Calculated properties

RbSnAlF6 [P1, No. 1] | r²SCAN (remark: doubtful: this method may have relaxed the cell to another structure than the given one; without LO-TO splitting) | top zone-centre optical mode: 644 cm⁻¹
RbCu2VS4 [Ama2, No. 40] | r²SCAN | V/N: 22.9 Å^3/atom [measured: volume 22.71 Å³/atom (293 K, diffraction)]